1. CsVAs2O8 (space group C2/m): PBE+U magnetic moment 0.00 μ_B/atom
2. silicon diselenide (space group P63/mmc, #194): r²SCAN+D3(BJ) (remark: doubtful: it relaxed to a cell whose proportions differ from the given one's by over 8%) cell volume per atom 21.0 Å³ per atom; vs measured: SiSe2 (Ibam): volume = 28.25 Å³/atom (diffraction)
3. Pr2SnAu2 (space group P4/mbm, #127): PET-OMat-S (machine-learned potential) formation energy per atom -0.82 eV per atom
4. Ti2Ta2NbVC6 (space group Amm2), -4.5% uniaxial strain along [001]: DFT (r2SCAN) distance from Ta to its farthest first-shell neighbor 2.217 Å, average lateral strain 0.864 %